Simulation summary

crystal  symmetry  case  expt.  functional  calculated band gap [eV]
Ti$_{3}$Ru$_{4}$Ni$_{2}$Al$_{3}$  No. 164  ordered P$\bar{3}$m1 structure with 33% unlike-atom pairs  -  PBEsol+SOC  0.00
Hf3Cr2C2N3  R3m  -  -  r2SCAN  0.00
O3-NaScO2  R-3m  +6.75% shear strain between [0001] and [1-100]  -  HSE06  5.76
SrCaPd$_{2}$Cd$_{4}$Si$_{2}$  No. 5  -  -  HSEsol  0.00
beta-InSe  P63/mmc  -  band gap 1.34 eV (12 K, photoluminescence)  TASK  1.65
In$_{2}$PSb  No. 115  under 6 GPa pressure  -  vdW-DF3-opt2  0.00
C$_{6}$H$_{4}$ClN$_{3}$  No. 43  -  -  HSE06+D3(BJ)  4.30
CrPtF$_{6}$  No. 2  antiferromagnetic order between adjacent (001) planes  -  HSE06  2.73
LiAlO$_{2}$  No. 160  -  -  vdW-DF2  1.96
Pd$_{5}$Pt  No. 189  fixed Pd$_{5}$Ni cell  -  HSE06  0.00
MgZnO$_{2}$  No. 122  -  Mg0.5Zn0.5O (alloy): band gap 4.5 eV (film, metastable solid solution)  GW (G0W0@PBE)  3.81
thortveitite-type In$_{2}$Si$_{2}$O$_{7}$  -  biaxially strained by -4.5% in the (010) plane, cell otherwise fixed  -  DD-RSH-CAM  7.37